DFT results

vanadium nitride [I4/mmm]
functional: PET-OMat-S (machine-learned potential)
cell volume per atom: 8.8 A^3/atom
lab value: VN (Fm-3m): volume 8.77 Å³/atom (diffraction)

HFeSe$_{2}$ [P-1]
functional: PBE
cell volume per atom: 16.9 A^3/atom